Computed values

Calculations on MgCdHgTe3 (space group No. 21) with PBE+D3 yield a theoretical band gap of 0.89 eV.
With r²SCAN, we obtain for a (11-20) slab of BeCdZnSe3 (space group No. 156) (5.9 Å film) a theoretical band gap of 2.47 eV.
Calculations on the (11-20) surface of KBiS2 (space group R-3m) (4.2 Å film) with GGA-PBE yield a theoretical band gap of 2.36 eV. Experimentally, bulk KBiS2 (R-3m) has a band gap of 1.55 eV (powder, diffuse reflectance).
Calculations on a (110) slab of Cr (chromium) (space group No. 229) (22.1 Å film) with RPBE (remark: doubtful) yield a theoretical band gap of 0.00 eV. Measurements on bulk Cr (Im-3m) find a band gap of 0 eV (a metal, no gap).
With HSE06@PBE, we obtain for a (10-10) slab of Al6SbAs5 (space group No. 157) (6.1 Å film) a theoretical band gap of 1.38 eV.
With HSE06+D3(BJ), we obtain for BiVO4 (BVO) (space group No. 125) a theoretical band gap of 2.31 eV.
With HSE06@PBE, we obtain for LiAgF2 (space group No. 194) a theoretical band gap of 3.49 eV.
Calculations on GaAlS3 (space group No. 9) with HSE06@PBE yield a theoretical band gap of 3.34 eV.
With r²SCAN, we obtain for the (001) surface of WMo2 (space group Fmmm) (13.3 Å film) a theoretical band gap of 0.00 eV.
Calculations on a (0001) slab of Bi (bismuth) (about 8 Å thick) with rSCAN yield a theoretical band gap of 0.00 eV.
Calculations on ordered Zn0.5Cd0.5O (space group No. 123) with rSCAN yield a theoretical band gap of 0.00 eV.
With revTPSS, we obtain for Sr2TiVO6 (space group No. 123) a theoretical band gap of 0.00 eV.
Calculations on ordered Al0.5Ga0.5As (space group No. 8) with HSE06@PBE yield a theoretical band gap of 1.83 eV.
With r2SCAN+rVV10, we obtain for an isolated sheet of ordered W0.5Mo0.5Se2 (space group No. 6) (1 layer) a theoretical band gap of 1.65 eV. When W0.5Mo0.5Se2 (monolayer, P63/mmc) is measured, the optical gap is 1.57 eV (monolayer, 300 K, photoluminescence).
Calculations on RuCoIrNiSi8 (space group No. 10) with GGA-PBE yield a theoretical band gap of 0.00 eV.
Calculations on CsAgO (space group No. 139) with GGA-PBE yield a theoretical band gap of 1.50 eV.
Calculations on the (110) surface of Ti2CuAl (space group Pmmm) (4.6 Å film) with GGA-PBEsol yield a theoretical band gap of 0.00 eV.
With PBE+D3(BJ), we obtain for a sheet of Ga2TeS a theoretical band gap of 0.94 eV.
With PBE0@PBE, we obtain for Sb2Se2Te (space group R3m) (remark: doubtful: the step to a band edge, which was taken from another method's bands, may not hold here) a theoretical band gap of 0.61 eV.
Calculations on ordered AlP0.75As0.25 (space group No. 160) with GGA-PBE yield a theoretical band gap of 1.35 eV.
With GW (G0W0 from PBE), we obtain for w-BN (space group P63mc) a theoretical band gap of 6.74 eV. Experiment gives BN (hexagonal, P63/mmc) a band gap of 6.4 eV (approximate).
Calculations on the (11-20) surface of Ge3SSeTe (space group P3m1) (9.9 Å film) with GGA-PBEsol yield a theoretical band gap of 0.54 eV.
With PW91, we obtain for LiZn (space group No. 65) a theoretical band gap of 0.00 eV.
Calculations on a (100) slab of ordered Hf0.5Zr0.5Se2 (space group No. 119) (10.5 Å film) with GGA-PBEsol yield a theoretical band gap of 0.49 eV.